First-principles data

We ran DFT-r2SCAN on Al5CuTaW (space group #123) (remark: without LO-TO splitting) and found that its highest-frequency Γ mode without LO–TO splitting is 385 1/cm.

We ran DFT-PBEsol on hcp Hf (remark: without LO-TO splitting) and found that its highest-frequency Γ mode without LO–TO splitting is 106 1/cm.

We ran PET-OMAD-S (machine-learned potential) on MgCdTe2 (space group P3m1) (remark: without LO-TO splitting) and found that its highest-frequency Γ mode without LO–TO splitting is 262 1/cm.

We ran PET-OMAD-S (machine-learned potential) on wurtzite SeZn (space group #186) (remark: without LO-TO splitting) and found that its highest-frequency Γ mode without LO–TO splitting is 213 1/cm. Experiment gives SeZn (zinc blende, F-43m) a highest zone-centre phonon of 205 cm⁻¹ (powder, 300 K, Raman scattering).

When ordered AlP0.5Sb0.5 (space group #115) (uniaxially strained by +2.4% along [110]) is calculated with DFT-PBEsol (remark: without LO-TO splitting), the highest-frequency Γ mode without LO–TO splitting is 378 1/cm.

We ran DFT-PBEsol on AlGaN3Sc (space group #107) (+4.5% [110]/[001] shear strain) (remark: without LO-TO splitting) and found that its highest-frequency Γ mode without LO–TO splitting is 711 1/cm.

We ran DFT (LDA) on Al2NP (space group #160) (remark: without LO-TO splitting) and found that its highest-frequency Γ mode without LO–TO splitting is 716 1/cm.

When BInP2 (space group #156) is calculated with DFT-PBEsol (remark: without LO-TO splitting), the highest-frequency Γ mode without LO–TO splitting is 699 1/cm.

We ran PET-OMat-S (machine-learned potential) on TaTi2C2N (space group P-3m1) (remark: without LO-TO splitting) and found that its highest-frequency Γ mode without LO–TO splitting is 648 1/cm.

When C3HfNbW (space group #156) is calculated with DFT-PBEsol (remark: without LO-TO splitting), the highest-frequency Γ mode without LO–TO splitting is 648 1/cm.

When CsCl-type AlIr is calculated with PET-OMAD-S (machine-learned potential) (remark: without LO-TO splitting), the highest-frequency Γ mode without LO–TO splitting is 286 1/cm.

When ordered Ti0.5Zr0.5C (space group #141) is calculated with DFT-PBEsol (remark: without LO-TO splitting), the highest-frequency Γ mode without LO–TO splitting is 616 1/cm.

We ran GFN1-xTB (tight binding) on AlGa2P3 (space group #119) (remark: without LO-TO splitting) and found that its highest-frequency Γ mode without LO–TO splitting is 385 1/cm.

When B1 NSc ((001) plane strained biaxially by +2.25%, remaining dimensions unchanged) is calculated with DFT-PBEsol (remark: without LO-TO splitting), the highest-frequency Γ mode without LO–TO splitting is 311 1/cm. Experiment gives NSc (Fm-3m) a highest zone-centre phonon of 340.7 cm⁻¹ (film, spectroscopic ellipsometry).

We ran DFT-PBE on B1 LaS ((001) plane strained biaxially by -2.4%, remaining dimensions unchanged) (remark: without LO-TO splitting) and found that its highest-frequency Γ mode without LO–TO splitting is 286 1/cm.

We ran PET-OMAD-S (machine-learned potential) on AsCuLi2 (space group #194) (remark: without LO-TO splitting) and found that its highest-frequency Γ mode without LO–TO splitting is 421 1/cm.

We ran DFT-PBEsol on rock-salt NaF (space group Fm-3m) (at 3 GPa) (remark: without LO-TO splitting) and found that its highest-frequency Γ mode without LO–TO splitting is 280 1/cm. As measured, NaF (Fm-3m) at ambient pressure has a highest zone-centre phonon of 250.5 cm⁻¹.

We ran DFT-PBEsol on L21 GaNi2Sc (remark: without LO-TO splitting) and found that its highest-frequency Γ mode without LO–TO splitting is 278 1/cm.

When InN4Sc2Y (space group #65) is calculated with PET-OMAD-S+D3(BJ) (machine-learned potential) (remark: without LO-TO splitting), the highest-frequency Γ mode without LO–TO splitting is 642 1/cm.

We ran DFT-PBEsol on α-CaF2 (external pressure of 4 GPa) (remark: without LO-TO splitting) and found that its highest-frequency Γ mode without LO–TO splitting is 342 1/cm. When CaF2 (fluorite, Fm-3m) at ambient pressure is measured, the highest zone-centre phonon is 320 cm⁻¹ (Raman spectroscopy).

We ran DFT-PBEsol on zinc-blende InP (remark: without LO-TO splitting) and found that its highest-frequency Γ mode without LO–TO splitting is 296 1/cm. Experimentally, it has a highest zone-centre phonon of 304 cm⁻¹ (at room temperature, by Raman scattering, on a single crystal).

We ran DFT-PBEsol on BeS2Zn (space group #115) (remark: without LO-TO splitting) and found that its highest-frequency Γ mode without LO–TO splitting is 567 1/cm.

We ran DFT-PBEsol on Mo2AsP (space group P-6m2) (remark: without LO-TO splitting) and found that its highest-frequency Γ mode without LO–TO splitting is 425 1/cm.

We ran PET-OMat-S+D3(BJ) (machine-learned potential) on ordered Mg0.75Hg0.25Se (space group #215) (remark: without LO-TO splitting) and found that its highest-frequency Γ mode without LO–TO splitting is 301 1/cm.